First-principles data

## magnesium germanium nitride (MgGeN₂) (space group P2₁/c), (001)-oriented surface, 8.3 Å film
HSE results
computed smallest direct gap: 2.245 eV
expt.: MgGeN2 (Pna21): band gap 4.28 eV (film, optical transmittance)

## (100) In₃Al₂N₂P₃ surface (space group Imm2), 3.8 Å film
HSE12s results
computed smallest direct gap: 1.674 eV

## (100) ordered HgS₀.₄Te₀.₆ surface (space group I4̄m2), 6.7 Å film
rMS-RPBEl results
remark: doubtful: the cell's symmetry or starting geometry may have kept it from a lower structure
computed smallest direct gap: 0.337 eV

## K3OBr (space group P4/mbm), (100) surface, 14.5 Å film
HISS results
computed smallest direct gap: 1.996 eV

## (100) Cs₂NbSeCl₅ surface (space group I4mm), 10.9 Å film
HSE12 results
computed smallest direct gap: 3.088 eV

## (100) ordered MgSe₀.₈Te₀.₂ surface (space group I4̄m2), 6.4 Å film
HSE results
computed smallest direct gap: 2.886 eV

## SrHOBr (space group P6₃mc)
r2SCAN+D3(BJ) results
computed smallest direct gap: 5.190 eV

## silver aluminium selenide (AgAlSe₂) (space group P4₂/m), (101)-oriented surface, 12.9 Å film
HSEsol results
computed smallest direct gap: 3.492 eV
expt.: bulk AgAlSe2 (I-42d): band gap 2.55 eV

## TeAsCl (space group P3m1)
LDA+SOC results
computed smallest direct gap: 0.934 eV

## Ga6SbAs5 (space group P31m)
HSE06@PBE results
computed smallest direct gap: 0.842 eV

## Pb4Cd2Se5Te (space group P-3m1), (10-10) surface, 7.4 Å film
HSE results
computed smallest direct gap: 1.366 eV

## Bi₂Se₂Te (space group R3m)
r2SCAN+D3(BJ) results
computed smallest direct gap: 0.633 eV
expt.: Bi2Se2Te (alloy, R-3m): band gap 0.25 eV (ARPES at 10-80 K)

## gallium vanadate (GaVO₄) (space group Cmcm), (110)-oriented surface, 4.6 Å film
HSE results
computed smallest direct gap: 4.027 eV

## Bi₂S₂Te (space group R3̄m), 2D sheet, 2 layers
HISS+SOC results
computed smallest direct gap: 0.660 eV

## CsSrSbBr6 (space group P312), (11-20) surface, 15.2 Å film
HSE12 results
remark: doubtful: the cells may differ in a second way, such as a distortion that only some of them made, so their differences needn't come from the stated change
computed smallest direct gap: 3.755 eV

## (112̄0) ordered Cd₀.₆Hg₀.₄Se₀.₂Te₀.₈ surface (space group R3m), 6.8 Å film
N12-SX results
computed smallest direct gap: 1.822 eV

## CsRb4Br5 (space group I4/mmm), (100) surface, 9.8 Å film
GGA-PBEsol results
computed smallest direct gap: 3.815 eV

## Hf₂SnSe₆ (space group P3̄1m), 2D sheet, 4 layers
HSE06+D3 results
computed smallest direct gap: 1.263 eV

## (010) ordered AlP₀.₈Sb₀.₂ surface (space group Cm), 5.9 Å film
HSE results
computed smallest direct gap: 1.013 eV

## CaFAt (space group P4/nmm)
vdW-DF2 results
computed smallest direct gap: 3.214 eV

## PH₄I (space group P4/nmm), 2D sheet, 2 layers
HSE06+D3 results
computed smallest direct gap: 4.216 eV

## ordered In₀.₅Ga₀.₅S (space group P6₃mc)
HSE06@PBE results
computed smallest direct gap: 1.859 eV

## (110) NaPSe₃ surface (space group C2/m), 12.0 Å film
HSEsol results
computed smallest direct gap: 2.305 eV

## Bi₅SbSe₃Te₆ (space group Cm), 2D sheet, 2 layers
HSE12 results
computed smallest direct gap: 1.011 eV

## (100) InGa₂As₃ surface (space group C2), 18.4 Å film
HSE results
computed smallest direct gap: 1.270 eV

## aluminum thiophosphate (AlPS₄) (space group C2/m), 2D sheet, 3 layers
HLE16 results
computed smallest direct gap: 2.616 eV

## YBO2Se (space group Cmc21), (100) surface, 5.6 Å film
r²SCAN results
computed smallest direct gap: 3.524 eV

## ordered CuIn₀.₅Ga₀.₅SeTe (space group C2)
SG4 results
remark: doubtful: the gap is so narrow that the bands may be crossed or inverted
computed smallest direct gap: 0.034 eV

## (010) ordered Cd₀.₈Zn₀.₂Te surface (space group Cm), 4.5 Å film
GGA-PBEsol results
computed smallest direct gap: 2.050 eV
expt.: bulk Cd0.8Zn0.2Te (alloy, F-43m): band gap 1.57 eV (300 K, optical transmission cut-on)

## (100) ordered Mg₀.₂Zn₀.₈S₀.₈Se₀.₂ surface (space group Imm2), 3.9 Å film
HSEsol results
computed smallest direct gap: 3.671 eV

## (110) Cs₄TlCl₅ surface (space group I4), 7.6 Å film
r²SCAN results
computed smallest direct gap: 4.484 eV

## CdSbO2F (space group P21/m)
TASK results
computed smallest direct gap: 3.570 eV